Simulation summary

formula & space group & system & method & remark & result & lab value \\
\hline
ordered CdS₀.₂₅Se₀.₇₅ & Pmn2₁ & at 6 GPa & PBEsol & - & calculated Eg^dir 0.845 eV & - \\
BaNi2P2 & I4/mmm & +3.6% biaxial strain in the (001) plane & HSE12 & - & calculated energy band gap 0.00 eV & unstrained BaNi2P2 (I4/mmm): band gap 0 eV (a metal, no gap) \\
WMoRu₅Rh & Amm2 & - & PBEsol & - & bulk modulus K 331 GPa & - \\
SrCaCdS₃ & C2/c & - & PBEsol & - & hole effective mass (harmonic mean over directions) 0.733 m_e; arithmetic mean of the Voigt and Reuss shear moduli 31.12 GPa; VRH-averaged elastic modulus E 80.07 GPa; Voigt-Reuss-Hill Poisson ratio ν_VRH 0.286; speed of sound (longitudinal, polycrystalline) 5.054 km/s & - \\
ordered Ta₀.₅Nb₀.₅C & I4₁/amd & - & PBEsol & - & density of states within about 0.2 eV of the Fermi energy 0.339 states/eV per atom; arithmetic mean of the Voigt and Reuss shear moduli 230.7 GPa; VRH-averaged elastic modulus E 562.4 GPa; C11 769.1 GPa; C12 109.1 GPa; C13 121.2 GPa & - \\
Sr₂Cd₂SiGe & P4mm & - & WC & - & density of states within about 0.2 eV of the Fermi energy 0.217 states/eV per atom & - \\
Zr₃Pt₄As₄ & I4̄2m & - & r2SCAN & without LO-TO splitting & ω_max(Γ) 249 cm^-1 & - \\
Be₂Ge₂P₃Sb & C2 & - & PBEsol & doubtful: the gap is so narrow that the bands may be inverted & effective mass of electrons 0.31 m_e & - \\
MgCd₂HgSe₄ & I4̄2m & -2.4% biaxial strain in the (001) plane & PBEsol & - & energy relative to the unstrained structure 4.350 meV/atom; average in-plane stress (tensile positive) -1.063 GPa & - \\
Ga2TaNbO8 & P2 & - & mBEEF & - & effective mass of electrons 1.13 m_e & - \\
Al₃AsSb₂ & Imm2 & - & PBEsol & - & bulk modulus K 59 GPa & - \\
CuAl & Pm3̄m & +1.6% biaxial strain in the (001) plane & HISS & - & calculated energy band gap 0.00 eV & unstrained CuAl (body-centered orthorhombic): band gap 0 eV (metallic, no gap) \\
Rb₂Ag₂SeTe & P6̄m2 & -1% biaxial strain in the (10-10) plane & HSE06 & without LO-TO splitting & ω_max(Γ) 157 cm^-1 & - \\
zinc(II) oxide & I4cm & -4.5% biaxial strain in the (110) plane & r2SCAN & - & lattice strain Δd/d0 of the (110) planes 4.055 % & - \\
ZnC4H4Se2S2 & C2 & - & PBEsol & - & E_form 0.01 eV per atom & - \\
SrCaPtZn & F4̄3m & - & r2SCAN & - & calculated energy band gap 0.00 eV & - \\